With rev-vdW-DF2, we obtain for ScGe2SbTe5 (space group P3m1) (-0.5% strain applied along the [1-100] axis) a unit-cell parameter a of 4.199 Å, a lattice parameter c of 17.09 Å, a ρ of 6.026 g cm⁻³, an average nearest-neighbor distance of 2.925 Å, a distance from scandium to the closest atom in its first coordination shell of 2.883 Å and a longest Sc bond length in the first coordination shell of 3.016 Å.

With SevenNet-0+D3(BJ) (machine-learned potential), we obtain for Y2ScGaN4 (space group R-3m) (-3% strain applied along the [1-100] axis) an average volume per atom of 12.3 A^3/atom.

With PBEsol, we obtain for Si3C (space group R3m) (-3% strain applied along the [0001] axis) (remark: doubtful: the k-mesh, or the interpolation on it, may be too coarse) a unit-cell parameter a of 3.364 Å, a ρ of 2.794 g cm⁻³, an average nearest-neighbor distance of 2.008 Å, a distance from carbon to the closest atom in its first coordination shell of 1.894 Å and a longest C bond length in the first coordination shell of 2.012 Å.

Calculations on KLaSn2O6 (space group P4/mmm) (+2.4% biaxial strain in the (001) plane, other dimensions held) with PBEsol yield an energy difference ΔE with respect to the unstrained lattice of 16.05 meV atom⁻¹ and an average in-plane stress (tensile positive) of 7.819 GPa.

Calculations on CdZnSeTe (space group P3m1) with LDA+SOC yield a theoretical lowest direct bandgap of 0.245 eV.

Calculations on Ta6AgAl (space group Pm-3) (-0.75% (001) biaxial strain) with PBEsol yield a theoretical Eg of 0.00 eV.

Calculations on CdBe4S5 (space group R3m) with PBEsol yield a ρ of 3.202 g cm⁻³, an average nearest-neighbor distance of 2.126 Å, a unit-cell parameter a of 3.526 Å, a lattice parameter c of 44.61 Å and a mean distance d_avg of the 4 nearest atoms from the Be site of 2.131 Å.

Calculations on Ge3Si3C2 (space group Pmm2) (+3.6% biaxial strain in the (001) plane) with PBEsol yield a longest Ge bond length in the first coordination shell of 2.389 Å and a (001) out-of-plane strain of -3.376 %.

With PBE, we obtain for Cr2MoO9 (space group P-3m1) (fixed W2MoO9 cell) an average nearest-neighbor distance of 1.898 Å and a mean distance d_avg of the 6 nearest atoms from the Cr site of 1.892 Å.

With PET-OMAD-S (machine-learned potential), we obtain for Cu3Au-type Nb3Si an average volume per atom of 16.3 A^3/atom. Measurements on it find a volume of 18.79 Å³/atom (diffraction).

Calculations on ordered Sn0.25Si0.75O2 (space group C2/m) (-1% (010) biaxial strain) with WC yield a theoretical Eg of 3.21 eV.

With SevenNet-l3i5 (machine-learned potential), we obtain for WTaFe2 (space group Fm-3m) a formation enthalpy of -0.16 eV/atom.

With PBEsol, we obtain for YNbO4 (space group Cmmm) (at a pressure of 3 GPa) a longest O bond length in the first coordination shell of 2.038 Å and a volumetric change of -1.623 %.

With r²SCAN+D3(BJ), we obtain for ordered MoSe1.5Te0.5 (space group P3m1) (-1.5% strain applied along the [11-20] axis) a theoretical Eg of 0.83 eV. When MoSe1.5Te0.5 (alloy, P63/mmc) is measured, the optical gap is 1.42 eV (1 layer, photoluminescence peak).

Calculations on Ba2LaRuO6 (space group P-1) (-1% strain applied along the [100] axis) with WC yield a largest on-site spin moment of 1.859 Bohr magnetons. Experiment gives unstrained Ba2LaRuO6 (P-1) an ordered moment of 1.96 μB (powder, for Ru, neutron diffraction).

With PBE, we obtain for MoP (space group P-6m2) a lowest zone-centre optic mode frequency (negative when imaginary) of 392.0 cm⁻¹.

With PBE+D3(BJ), we obtain for CdPb3O4 (space group P4mm) (on the lattice of CdSn3O4) a theoretical lowest direct bandgap of 1.230 eV.

Calculations on ordered AlAs0.25Sb0.75 (space group I-42m) (+2.4% (001) biaxial strain) with PET-OMAD-S (machine-learned potential) yield an energy difference ΔE with respect to the unstrained lattice of 7.753 meV atom⁻¹ and an average in-plane stress (tensile positive) of 1.807 GPa.

Calculations on Janus SnSSe with GW (G₀W₀@PBE) yield a theoretical lowest direct bandgap of 1.836 eV.

With r2SCAN, we obtain for Ge2Bi2S2Te3 (space group Cm) a formation enthalpy of -0.12 eV/atom.

Calculations on NbWGeSi3 (space group Amm2) with rSCAN yield a D(E) averaged from about 0.2 eV below to about 0.2 eV above EF of 0.247 states/eV per atom.

With PET-OMat-S (machine-learned potential), we obtain for CoNi2Cu2 (space group R-3m) a single-crystal elastic constant C44 of 60.28 GPa, a Poisson's ratio (Hill) of 0.313, a longitudinal sound speed in the polycrystalline material of 5.490 km/s, a polycrystalline transverse sound velocity of 2.866 km/s and an elastic Debye temperature θD of 427.3 K.

With r2SCAN, we obtain for FeMoPBi (space group Pm) (fixed FeMoPSb cell) a D(E) averaged from about 0.2 eV below to about 0.2 eV above EF of 0.684 states/eV per atom, a spin polarization around the Fermi energy of -9.14 % and a largest on-site spin moment of 1.573 Bohr magnetons.

Calculations on ordered Sr0.5Ca0.5Te (space group P4/mmm) with PBEsol yield a B0 of 38 GPa.

With SevenNet-l3i5 (machine-learned potential), we obtain for BaSrTi2S6 (space group P4/mmm) a B0 of 82 GPa.

With PBE, we obtain for MgPd (space group Pm-3m) (fixed MgAu cell) (remark: doubtful) a D(E) averaged from about 0.2 eV below to about 0.2 eV above EF of 0.431 states/eV per atom and a Fermi-surface average of vF of 6.485 10⁵ m/s.

Calculations on HfZrO4 (space group Pc) with GW (G₀W₀@PBEsol) yield a theoretical Eg of 5.68 eV.

Calculations on InCoAu2Sn2 (space group Immm) with r2SCAN (remark: doubtful: it relaxed to a cell whose proportions differ from the given one's by over 8%) yield an average volume per atom of 20.1 A^3/atom.

With LDA, we obtain for ordered Si0.5Ge0.5 (space group P3m1) a theoretical lowest direct bandgap of 0.431 eV.

Calculations on CdBr2 (space group P63mc) with PBE+D3(BJ) yield an average volume per atom of 29.0 A^3/atom.

Calculations on AlF3 (space group Pm-3m) with PBE yield an average volume per atom of 12.1 A^3/atom. Experiment gives AlF3 (R-3c) a volume of 10.90 Å³/atom (diffraction).

Calculations on ordered Sn1.5Ge1.5N4 (space group Pm) (+3% (001) biaxial strain) with PBEsol yield a longest Sn bond length in the first coordination shell of 2.078 Å and a (001) out-of-plane strain of -2.411 %.